LDA gives a neutral Sc vacancy (site 2 of 2) in Sc2InAlN4 (Cm) (32-atom cell) (remark: doubtful: the moment doesn't fit the electron count, so bands are partly filled on this k-mesh) a net spin moment of the cell of 1.809 μB and a largest spin moment on one atom of 0.384 μB.
In experiments on BN2Na3 (P21/c), a = 5.724, b = 7.944, c = 7.893 Å (X-ray powder diffraction, on the paper's own axes). r²SCAN predicts that BN₂Na₃ (No. 14) has a lattice constant a of 5.673 Å, a lattice constant b of 7.873 Å and a lattice constant c of 7.807 Å.
PBE predicts that a Ge_Ga center (site 1 of 4) in AlGaP₂ (No. 1) (1 in 8) (remark: doubtful: it includes the strain energy of another functional's geometry) has a substitution energy of 1.50 eV.
PBEsol gives a neutral V_Ir center in IrPtSi₂ (No. 26) (32-atom cell) a density of states within about 0.4 eV of the Fermi level of 0.206 states/eV per atom.
PBEsol predicts that Ba₃LiN (No. 194) has an energy of formation of -0.32 eV/atom.
GFN1-xTB (tight binding) predicts that Si3GeC4 (P-43m) has an energy of mixing from SiC and GeC in the F-43m structure of -58.33 meV/atom.
PBE gives B₂Mo₃(1 0 0) surface (No. 127) (9.0 Å film) a surface energy of 3.03 J/m2.
PBEsol+D3 predicts that the (001) surface of rutile-type CaBr2 (P42/mnm) (4.4 Å film) (remark: doubtful: it includes the strain energy of another functional's geometry) has a surface energy of 0.31 J/m2.
PBEsol gives a neutral V_W center (next to 1 Mo and 7 W) in MoW₆ (No. 12) (28-atom cell) a density of states within about 0.4 eV of the Fermi level of 0.499 states/eV per atom.
revPBE+SOC gives the (112̄0) face of nickeline (nickel arsenide) (No. 194) (9.1 Å film) a density of states within about 0.4 eV of the Fermi level of 0.580 states/eV per atom.
SCAN predicts that vacancy-ordered double perovskite rubidium hexachloropalladate(1 1 1) surface (5.7 Å film) (remark: doubtful: it includes the strain energy of another functional's geometry) has a surface energy of 0.11 J/m2.
Measurements on MoN (phase not stated) find a work function of 5.33 eV (capacitor top electrode material). PBEsol predicts that WC-type molybdenum mononitride(112̄0) surface (No. 187) (7.1 Å film) has a work function of 4.37 eV.
PBE gives C₂PbSi(112̄0) surface (No. 156) (3.4 Å film) an electron affinity of 4.11 eV.
r2SCAN+rVV10 gives BeCd₂Mg₂Te₅(112̄0) surface (No. 160) (6.8 Å film) an ionization energy of 5.75 eV.
r²SCAN gives a two-dimensional crystal of Se₅Sn₃Te (remark: doubtful) a mean electron mass of 0.31 m_e.
PBE predicts that OSc₂SeTe(112̄0) surface (No. 160) (3.7 Å film) (remark: doubtful: it includes the strain energy of another functional's geometry) has a surface energy of 0.33 J/m2.
r²SCAN predicts that MgCdSe2 (R3m) has an energy of formation of -1.11 eV/atom.
r2SCAN+rVV10 gives K₃NaO₈SeTe (No. 156) a computed band gap of 3.61 eV.
rSCAN predicts that a neutral Cuᵢ center in wurtzite aluminum arsenide (No. 186) (36-atom cell, Al-rich) (remark: doubtful: it includes the strain energy of another functional's geometry) has a defect formation energy of 2.25 eV.
PBE+D3(BJ) gives Se₄TiZr (No. 10) an energy of formation of -1.22 eV/atom.
PBEsol gives Al₂NbRu (No. 119) a density of states within about 0.4 eV of the Fermi level of 0.528 states/eV per atom.
Experiment gives TiSi (orthorhombic, Pnma) a formation enthalpy of -39.2 kcal/mol. PBEsol predicts that TiSi (Cmmm) has an energy of formation of -0.61 eV/atom.
In the lab, HfC (Fm-3m) shows a work function of 4.63 eV. PBEsol gives the (001) surface of rock-salt HfC (Fm-3m) (7.0 Å film) a work function of 3.94 eV.
r²SCAN gives Th3Co3SnPb2 (Amm2) a density of states within about 0.4 eV of the Fermi level of 0.439 states/eV per atom and an energy of mixing from ThCoSn and ThCoPb in the P-62m structure of -5.235 meV/atom.